First-principles data

crystal, symmetry, system, method, energy of formation [eV/atom], measured
SrS2, I4/mcm, -, r2SCAN meta-GGA, -1.6, -
La₄MgMo₂O₁₂, R3̄, -, HSE06 hybrid DFT, -2.9, -
orthorhombic perovskite samarium orthoferrite, -, -, HSE06 hybrid DFT, -2.7, formation enthalpy = -1367 kJ/mol (compiled experimental thermochemistry)
La₂Rh₆B, Fm3̄m, -, DFT (PBEsol), -0.6, -
VRe₂O₉, P4/ncc, -, r2SCAN+rVV10, -1.9, -
La₄IrO₇, C2/m, -, r2SCAN meta-GGA, -3.2, -
MnCo₄Ga₅, P4/mmm, -, r2SCAN meta-GGA, -0.2, -
Al8As7P, F-43m, -, HSE06 hybrid DFT, -0.6, -
gamma-titanium monohydride, P4₂/mmc, -, r2SCAN meta-GGA, -0.4, -
ordered SnTe₀.₂₅Se₀.₇₅, Pm, -, r2SCAN+rVV10, -0.4, -
Ca7La, Fm-3m, no spin, r2SCAN meta-GGA, 0.1, -
Sr₆ZrSe₈, Fm3̄m, -, r2SCAN+rVV10, -2.2, -
CaPd₂Si₂, I4/mmm, -, r2SCAN meta-GGA, -0.8, -
Ni₄CuGa₃, P4/mmm, -, r2SCAN meta-GGA, -0.3, -
spinel LiTi₂O₄, Fd3̄m, -, r2SCAN meta-GGA, -3.1, -
barium platinate, P6₃mc, -, r2SCAN meta-GGA, -1.7, -
lithium chromate(V), P2₁2₁2₁, -, r2SCAN+U, -2.2, -
CuVF₆, P1̄, -, r2SCAN+U, -2.6, -
ordered Sr₀.₈Ca₀.₂Cl₂, Immm, -, r2SCAN meta-GGA, -2.8, -
Pt₂V₈O₁₅, C2/c, -, r2SCAN meta-GGA, -2.2, -
Hf₂CoCuGe₂, Pmc2₁, -, r2SCAN meta-GGA, -0.6, -
gallium arsenate, C222₁, -, r2SCAN meta-GGA, -1.6, GaAsO4 (P3121): formation enthalpy = -240.6 kcal/mol (298 K)
LaCoNiAs₂, P4/nmm, -, r2SCAN meta-GGA, -0.8, -
Hf2TaGe2, P4/mbm, -, r2SCAN meta-GGA, -0.7, -
TiWB₂, Amm2, -, r2SCAN meta-GGA, -0.8, -
rock-salt boron phosphide, -, -, r2SCAN meta-GGA, 0.7, "BP (phase not stated): formation enthalpy = -27.6 kcal/mol (298 K, crystalline, fluorine bomb calorimetry)"
K3YSb2O6, P-3m1, -, r2SCAN meta-GGA, -2.2, -
LaCuAl₃, I4mm, -, r2SCAN meta-GGA, -0.5, -
Lu₄Hf₃O₁₂, P1̄, -, r2SCAN meta-GGA, -3.8, -
Cd₂Ge₂AsP₃, C2, -, r2SCAN+rVV10, -0.1, -
Cu₂Ga₂Te₃S, C2, -, r2SCAN meta-GGA, -0.4, -
GaAlN2, Pmc21, -, r2SCAN meta-GGA, -1.1, -